Q: What does hybrid DFT (HSE06) give for Na2HgSnS2Te2 in Fmm2?
A: The computed smallest direct gap is 0.970 eV.

Task: estimate the MACE-MPA-0 (machine-learned potential) result for cubic KMnCl3.
Answer: volume 25.7 Å³ per atom

Q: What does DFT (PBEsol) give for HfZr2Ni4As4 in Pm (on the lattice of HfZr2Pd4As4)?
A: The computed band gap is 0.00 eV.

Task: estimate the DFT (r2SCAN) result for ReWCr10 in No. 2.
Answer: longest distance from Re to its first shell of neighbours 2.894 Å

Task: estimate the DFT (r2SCAN) result for LaY2ScP4 in Imma (-0.75% biaxial strain in the (001) plane).
Answer: volume 23.0 Å³ per atom

Task: estimate the r²SCAN+rVV10 result for Ba2CuSi2O7 in No. 113.
Answer: magnetic moment 0.08 μB per atom

Q: What does hybrid DFT (HSE06) give for PbZrO3 in R-3c?
A: The computed smallest direct gap is 3.796 eV.

Task: estimate the DFT-LDA result for V2CoMg in No. 216.
Answer: magnetic moment 0.66 μB per atom

Task: estimate the GAM result for Sn5SSe3Te in No. 107 (under 1 GPa).
Answer: volume 31.2 Å³ per atom

Task: estimate the mBEEF result for CuSiO3 in No. 51 (-1.6% (001) biaxial strain) (remark: not the ground state).
Answer: largest spin moment on one atom 0.714 μB

Q: What does DFT (PBEsol) give for Ba2SnPbO6 in No. 123?
A: The formation energy is -2.02 eV per atom.

Q: What does hybrid DFT (HSE06) give for In5P2As3 in No. 119 (+1.6% (110) biaxial strain)?
A: The computed band gap is 0.58 eV.
In the lab, In5P2As3 (alloy, F-43m) shows a band gap of 0.79 eV (film, 77 K, photoluminescence).